DFT results

When C11H8O4 [P-1, triclinic] is calculated with r2SCAN+rVV10, the volume is 9 Å³ per atom. Experimentally, C11H8O4 (P-1) has a volume of 10.00 Å³/atom (173 K, diffraction). When Li3Sc3ZrS8 [R-3m] is calculated with r2SCAN, the volume is 19 Å³ per atom. When Li3Pr2B3O9 [P21/c, monoclinic] is calculated with r2SCAN, the volume is 10 Å³ per atom. Measurements on it find a volume of 10.34 Å³/atom (diffraction). When Rh5Ru4 [I4/mmm, tetragonal] is calculated with r2SCAN, the volume is 14 Å³ per atom.